{"formula": "Ag3BiSe4", "sg": "C2/m", "xc": "GGA-PBEsol", "mean atomic volume [A^3/atom]": 22.2}
{"formula": "Ti6Y2N", "sg": "P-3m1", "xc": "HSE06 hybrid DFT", "mean atomic volume [A^3/atom]": 18.8}
{"formula": "Mn2IrRh2PtAl2", "sg": "P-4m2", "case": "P-4m2 order with 100% unlike pairs", "xc": "SevenNet-l3i5 (machine-learned potential)", "mean atomic volume [A^3/atom]": 14.2}
{"formula": "Pt7Cu", "sg": "Fm-3m", "xc": "GGA-PBEsol", "mean atomic volume [A^3/atom]": 14.6, "expt.": "volume = 14.77 Å³/atom (diffraction)"}
{"formula": "Ti3Ru4Zn", "sg": "R-3m", "xc": "r2SCAN meta-GGA", "mean atomic volume [A^3/atom]": 14.1}
{"formula": "ScAuPb5", "sg": "P4/mmm", "xc": "N12", "mean atomic volume [A^3/atom]": 27.9}
{"formula": "Bi5Sb3O14", "sg": "P-1", "xc": "GGA-PBEsol", "mean atomic volume [A^3/atom]": 15.1}
{"formula": "Nb15Co", "sg": "Cmmm", "xc": "r2SCAN meta-GGA", "mean atomic volume [A^3/atom]": 17.5}
{"formula": "Ge2H6Cl5SeTa", "sg": "Cmc21", "xc": "rVV10", "mean atomic volume [A^3/atom]": 19.6}
{"formula": "URu4B", "sg": "P6/mmm", "xc": "GGA-PBEsol", "mean atomic volume [A^3/atom]": 14.4}
{"formula": "HfRu2Cu", "sg": "P4/mmm", "xc": "PET-OMat-S (machine-learned potential)", "mean atomic volume [A^3/atom]": 14.9}
{"formula": "orthorhombic MoB", "xc": "r²SCAN+D3(BJ)-ATM", "mean atomic volume [A^3/atom]": 10.2, "expt.": "MoB (I41/amd): volume = 10.23 Å³/atom (diffraction)"}
{"formula": "C5H12O4", "sg": "I-4", "case": "at 4 GPa", "xc": "r²SCAN+D3(BJ)", "mean atomic volume [A^3/atom]": 6.4, "expt.": "C5H12O4 (I-4) at ambient pressure: volume = 7.49 Å³/atom (15 K, diffraction)"}
{"formula": "TiSnS2Se2", "sg": "Cm", "case": "-2.4% uniaxial strain along [010]", "xc": "rVV10", "mean atomic volume [A^3/atom]": 23.6}
{"formula": "ordered AlP0.5As0.5", "sg": "R3m", "case": "-2.4% biaxial strain in the (10-10) plane", "xc": "r2SCAN meta-GGA", "mean atomic volume [A^3/atom]": 20.9}
{"formula": "Ca2Li2STeF2", "sg": "P4mm", "xc": "r²SCAN+rVV10", "mean atomic volume [A^3/atom]": 17.5}